When C14 Co₂Mg (space group P6₃/mmc) is calculated with r²SCAN, the ΔEf is 0.02 eV/atom. When Na2PdSe2 (space group Cmc21) is calculated with HSE06+D3, the ΔEf is -0.98 eV/atom. When BaCoF6 (space group R-3m) is calculated with r2SCAN+U, the ΔEf is -2.80 eV/atom. When Pd₇Ca₃As₄ (space group C2/m) is calculated with r²SCAN, the ΔEf is -0.82 eV/atom. We ran r²SCAN on Co2WAl (space group Fm-3m) and found that its ΔEf is -0.19 eV/atom. We ran r²SCAN on ordered PbZr₀.₅Ti₀.₅O₃ (space group P4mm) and found that its ΔEf is -2.63 eV/atom. When Ag3ZrTe4 (space group P-43m) is calculated with r2SCAN+rVV10, the ΔEf is -0.36 eV/atom. When ordered Mg₀.₇₅Zn₀.₂₅S (space group Pmn2₁) is calculated with r²SCAN, the ΔEf is -1.48 eV/atom. When BiCaLi (space group F-43m) is calculated with r²SCAN, the ΔEf is -0.86 eV/atom. When CuY (space group Cmcm) is calculated with r²SCAN, the ΔEf is -0.23 eV/atom. Experiment gives CuY (Pm-3m) a formation enthalpy of -39 kJ/mol. When BiPbSe₂Br (space group Pnma) is calculated with HSE06, the ΔEf is -0.60 eV/atom. We ran r2SCAN+U on TiPbO₄ (space group I4₁md) and found that its ΔEf is -2.11 eV/atom. We ran r2SCAN+rVV10 on BaO (space group P63/mmc) and found that its ΔEf is -2.76 eV/atom. Measurements on BaO (Fm-3m) find a formation enthalpy of -554 kJ/mol (298 K). When IrY₃O₆ (space group R-3) is calculated with r²SCAN, the ΔEf is -3.05 eV/atom. When triclinic V₂CuO₆ is calculated with r2SCAN+U+rVV10, the ΔEf is -1.98 eV/atom. We ran r²SCAN on LaAuSb2 (space group P4/nmm) and found that its ΔEf is -0.86 eV/atom. We ran r2SCAN+U on CuFeO₅P (space group Pnma) and found that its ΔEf is -1.87 eV/atom. We ran r²SCAN on CeSrH₅ (space group Cc) and found that its ΔEf is -0.64 eV/atom. When aktashite (Hg₃Cu₆As₄S₁₂) is calculated with HSE06, the ΔEf is -0.28 eV/atom. We ran r2SCAN+U on V₃InO₈ (space group P1) and found that its ΔEf is -2.25 eV/atom. When Ga₄GeSb₂Te (space group I-42m) is calculated with r2SCAN+rVV10, the ΔEf is -0.21 eV/atom. We ran r²SCAN on AlCuGeS₄ (space group I-4) and found that its ΔEf is -0.73 eV/atom. We ran MS2 on HgRbSb (space group P6₃/mmc) and found that its ΔEf is -0.38 eV/atom. When C₂Cl₄F₂ (space group P2₁/c) is calculated with rev-vdW-DF2, the ΔEf is -0.73 eV/atom. When CoPr₂C (space group Cmcm) is calculated with r²SCAN, the ΔEf is 0.05 eV/atom. When Ti₃CN₂ (space group P-3m1) is calculated with r²SCAN, the ΔEf is -1.65 eV/atom. We ran HSE06+D3 on Ag2InAlSe4 (space group I-4) and found that its ΔEf is -0.59 eV/atom. When MnNiSi2 (space group P21) is calculated with r²SCAN, the ΔEf is -0.39 eV/atom. We ran r²SCAN on Al₃V₁₂C₈ (space group P6₃/mcm) and found that its ΔEf is -0.64 eV/atom. When AlLaCaO₄ (space group I4mm) is calculated with HSE06, the ΔEf is -3.29 eV/atom. When trirutile VTa₂O₆ is calculated with HSE06, the ΔEf is -2.90 eV/atom. We ran r²SCAN on Ga₁₀FeLa₂ (space group I4/mmm) and found that its ΔEf is -0.46 eV/atom.